{"compound": "LuAcO2Se", "space_group": "C2/m", "method": "MACE-MPA-0+D3(BJ) (machine-learned potential)", "V/N [A^3/atom]": 18.9}
{"compound": "ZrTiTa2Mo6", "space_group": "Amm2", "system": "-1.5% biaxial strain in the (001) plane", "method": "r2SCAN", "V/N [A^3/atom]": 16.4}
{"compound": "Ga2MgPdLa", "space_group": "F222", "method": "BEEF-vdW", "V/N [A^3/atom]": 21.4}
{"compound": "ordered Ba5In0.5Ga0.5", "space_group": "I4/mmm", "method": "r2SCAN", "V/N [A^3/atom]": 56.1}
{"compound": "TiB", "space_group": "Cmcm", "expt.": "TiB (Pnma): volume 10.67 Å³/atom (diffraction)", "method": "SevenNet-l3i5 (machine-learned potential)", "V/N [A^3/atom]": 10.7}
{"compound": "CsAlBiH", "space_group": "P3m1", "method": "r2SCAN+D3(BJ)-ATM", "V/N [A^3/atom]": 29.9}
{"compound": "TaNa3Se2S2", "space_group": "Fmm2", "method": "SevenNet-0 (machine-learned potential)", "V/N [A^3/atom]": 30.7}
{"compound": "SnGaO2", "space_group": "R-3m", "method": "SevenNet-0 (machine-learned potential)", "V/N [A^3/atom]": 13.9}
{"compound": "L21 AlCo2Nb", "method": "SevenNet-0 (machine-learned potential)", "V/N [A^3/atom]": 13.3}
{"compound": "NiO2", "space_group": "P63mc", "method": "PET-OMat-S+D3(BJ) (machine-learned potential)", "V/N [A^3/atom]": 10.0}
{"compound": "Ge", "space_group": "P43212", "expt.": "volume 20.45 Å³/atom (diffraction)", "method": "PET-OMAD-S (machine-learned potential)", "V/N [A^3/atom]": 20.2}
{"compound": "GeSiCSn", "space_group": "P3m1", "system": "at 10 GPa", "method": "MACE-MPA-0 (machine-learned potential)", "V/N [A^3/atom]": 17.3}
{"compound": "Ir2Zr", "space_group": "Cmmm", "expt.": "Ir2Zr (Fd-3m): volume 16.61 Å³/atom (diffraction)", "method": "r2SCAN+rVV10", "V/N [A^3/atom]": 16.1}
{"compound": "RhMn", "space_group": "Pm-3m", "expt.": "volume 14.10 Å³/atom (diffraction)", "method": "MS-PBEl", "remark": "not the ground state", "V/N [A^3/atom]": 13.9}
{"compound": "Ni3Nb", "space_group": "Fmmm", "expt.": "Ni3Nb (Pmmn): volume 12.32 Å³/atom (diffraction)", "method": "PET-OMAD-S (machine-learned potential)", "V/N [A^3/atom]": 11.9}
{"compound": "At2Br", "space_group": "C2", "method": "r2SCAN+D3(BJ)", "V/N [A^3/atom]": 42.9}
{"compound": "BaFeSeO6", "space_group": "P312", "method": "r2SCAN", "remark": "doubtful", "V/N [A^3/atom]": 13.5}
{"compound": "ordered Mg0.5Zn0.5Se", "space_group": "P-4m2", "method": "PBEsol", "V/N [A^3/atom]": 24.2}
{"compound": "ordered PdIn0.5Al0.5", "space_group": "P4/mmm", "method": "HISS", "V/N [A^3/atom]": 15.7}
{"compound": "Ga2Ag3", "space_group": "P-3m1", "method": "HISS+SOC", "V/N [A^3/atom]": 18.5}
{"compound": "HfTa2W3", "space_group": "Cmm2", "method": "PET-OMAD-S (machine-learned potential)", "V/N [A^3/atom]": 17.1}
{"compound": "Cs2NaCaF6", "space_group": "Fm-3m", "system": "at 6 GPa", "method": "optB88-vdW", "V/N [A^3/atom]": 16.4}
{"compound": "Hf3ZrCN3", "space_group": "Pm-3m", "system": "-0.8% biaxial strain in the (110) plane", "method": "PBEsol", "V/N [A^3/atom]": 11.6}
{"compound": "HgZr2Mg2", "space_group": "I4/mmm", "method": "r2SCAN", "V/N [A^3/atom]": 21.9}
{"compound": "MnAu2Ga", "space_group": "Fm-3m", "system": "+1.2% uniaxial strain along [110]", "method": "PBEsol", "V/N [A^3/atom]": 15.8}
{"compound": "Mn2SrBa2O8", "space_group": "R-3m", "system": "ε_biax = +0.75% in the (0001) plane", "method": "HSE06", "V/N [A^3/atom]": 15.3}
{"compound": "C40 CrSi2", "space_group": "P6222", "system": "uniaxial strain ∥ [0001]: -1.2%", "expt.": "unstrained CrSi2 (P6422): volume 12.02 Å³/atom (diffraction)", "method": "PET-OMAD-S+D3(BJ) (machine-learned potential)", "V/N [A^3/atom]": 11.2}
{"compound": "Sn8PtIr3", "space_group": "Pm-3m", "method": "PBEsol", "V/N [A^3/atom]": 21.5}
{"compound": "Al4PdLaGe2", "space_group": "R-3m", "method": "HSE12", "V/N [A^3/atom]": 20.4}
{"compound": "LiAuY", "space_group": "Cm", "method": "PET-MAD-S 1.6 (machine-learned potential)", "V/N [A^3/atom]": 20.5}
{"compound": "AgTi", "space_group": "P4/mmm", "expt.": "volume 17.17 Å³/atom (diffraction)", "method": "OFR2", "V/N [A^3/atom]": 16.4}
{"compound": "SnTi4CdC2", "space_group": "P-6m2", "method": "PET-OMat-S (machine-learned potential)", "V/N [A^3/atom]": 15.1}